Computed values

HSE03 run on silicon (Si) finished: calculated direct gap Eg,dir = 3.149 eV; vs expt.: smallest direct gap 3.4 eV (300 K)
PBE0@PBE run on Si₂CGe in I-42d, No. 122, biaxial ε∥ = -0.75%, (100) plane finished: calculated direct gap Eg,dir = 1.609 eV
HSE03 run on Mg3SeTe2 in P-6m2 finished: calculated direct gap Eg,dir = 1.682 eV
r2SCAN+D4 run on wurtzite aluminum arsenide, uniaxial strain ε = -2.4% along [11-20] finished: calculated direct gap Eg,dir = 2.315 eV; vs expt.: unstrained AlAs (F-43m): smallest direct gap 3.0 eV (300 K)
DFT (LDA) run on Mg₂CdHg₂Te₅ in I-4m2, No. 119 finished: calculated direct gap Eg,dir = 0.516 eV
DFT-PBEsol run on KLiH₂O₂ in Pm, No. 6, biaxial ε∥ = -1%, (100) plane finished: calculated direct gap Eg,dir = 3.008 eV
GW (G0W0 from PBE) run on magnesium chloride (MgCl₂) in Pnnm, No. 58 finished: calculated direct gap Eg,dir = 7.427 eV; vs expt.: MgCl2 (R-3m): band gap 7.5 eV (estimated from Cl K X-ray emission and absorption spectra)
HSE06@PBE run on SnGeSiN4 in Pm, +2% biaxial strain in the (001) plane finished: calculated direct gap Eg,dir = 2.712 eV
hybrid DFT (HSE06) run on CdHgSSe in R3m finished: calculated direct gap Eg,dir = 0.783 eV
revPBE run on SnGeBi4Te8, sheet, +2% uniaxial strain in its plane, at right angles to a shortest lattice vector finished: calculated direct gap Eg,dir = 0.429 eV
DFT-PBE run on ordered Mg₀.₅Zn₀.₅O in P3m1, No. 156, +2% biaxial strain in (0001), no Poisson relaxation finished: calculated direct gap Eg,dir = 1.633 eV; vs expt.: Mg0.5Zn0.5O (alloy, P63mc): band gap 4.5 eV (film)
HSE06@PBE run on Ba₃AlAs₃ in Cmce, No. 64, +2.25% [010]/[001] shear strain finished: calculated direct gap Eg,dir = 1.294 eV
GFN1-xTB (tight binding) run on PbSi₇C₈ in P3m1, No. 156, uniaxial strain ε = +1.5% along [0001] finished: calculated direct gap Eg,dir = 2.155 eV
hybrid DFT (HSE06) run on La₄LuSc₃O₁₂ in P-1, No. 2 finished: calculated direct gap Eg,dir = 5.857 eV
HSEsol run on sulfur (S) in P3₁21, No. 152 finished: calculated direct gap Eg,dir = 3.118 eV
DFT-PBEsol run on ordered Si₁.₅Ge₁.₅N₄ in R3, No. 146, uniaxial strain ε = +3% along [0001] finished: calculated direct gap Eg,dir = 2.715 eV